Simulation summary

Task: estimate the LDA result for AgAuHgSiTe4 (I-4).
Answer: calculated band gap E_g 0.00 eV

Q: What does HSE06@PBE give for rhombohedral GaBN2 (R3m) (at a pressure of 5 GPa)?
A: The calculated band gap E_g is 4.16 eV.

Q: What does rev-vdW-DF2 give for PHF2 (P212121) (-2.25% biaxial strain in the (001) plane, other dimensions held)?
A: The calculated band gap E_g is 3.21 eV.

Q: What does LDA give for orthorhombic HfGe2SiO8 (Cmm2)?
A: The calculated band gap E_g is 2.50 eV.

Q: What does HSE06@PBE give for wurtzite GaN (-1% strain applied along the [0001] axis)?
A: The calculated band gap E_g is 3.25 eV.
Measurements on unstrained GaN (wurtzite, P63mc) find a band gap of 3.5 eV.

Task: estimate the PBE result for InGaPSb (Pm) (-1.5% biaxial strain in the (001) plane).
Answer: calculated band gap E_g 0.00 eV

Q: What does HSE06@PBE give for cubic Cs2SiF6 (Fm-3m) (at a pressure of 2.5 GPa)?
A: The calculated band gap E_g is 9.95 eV.

Q: What does LDA (VWN) give for orthorhombic WMo2Si6 (C222)?
A: The calculated band gap E_g is 0.00 eV.